First-principles data

In experiments on Mo3Si (Pm-3n), the formation enthalpy is -125.2 kJ/mol (single crystal, 298 K). With HSEsol, we obtain for A15 trimolybdenum silicide in No. 223 a heat of formation of -0.37 eV/atom.
When GaTe (C2/m) is measured, the formation enthalpy is -78 kJ/mol (298 K, calorimetry). With r²SCAN, we obtain for monoclinic GaTe in C2/m a heat of formation of -0.45 eV/atom.
Measurements on PbO (P4/nmm) find a formation enthalpy of -217.3 kJ/mol (litharge, 298 K). With PBEsol, we obtain for lead monoxide in No. 129 a heat of formation of -1.11 eV/atom.
Measurements on HfPd3 (P63/mmc) find a formation enthalpy of -354 kJ/mol. With revPBE+D3, we obtain for D024 HfPd3 in P63/mmc a heat of formation of -0.88 eV/atom.
As measured, LiClO4 (Pnma) has a formation enthalpy of -381 kJ/mol (298.15 K, evaluated thermochemical table). Calculations on LiClO4 in Pnma with r2SCAN0 yield a heat of formation of -0.62 eV/atom.
As measured, FePt (P4/mmm) has a formation enthalpy of -45.9 kJ/mol (give or take 0.02). With r2SCAN+D3, we obtain for fct iron platinum a heat of formation of -0.33 eV/atom.
Experiment gives CaCO3 (R-3c) a formation enthalpy of -1207 kJ/mol (marble (calcite), 298 K). Calculations on calcite calcium carbonate in No. 167 with vdW-DF-cx yield a heat of formation of -2.37 eV/atom.
With B3LYP, we obtain for Zr5Ge3 in P63/mcm a heat of formation of -0.77 eV/atom.